First-principles data

1. ε-Fe3N, magnetic configuration: parallel: DFT-r2SCAN largest local magnetic moment (spin contribution) 2.567 μ_B; vs observed: Fe3N (P6322): ordered moment = 2.2 μB (powder, for Fe, 4.2 K, time-of-flight neutron diffraction)
2. Li2BaCrO4 in #121, magnetic ordering: 90° spiral: DFT (LDA) largest local magnetic moment (spin contribution) 1.666 μ_B, E − E(FM start) -1.560 meV per Cr atom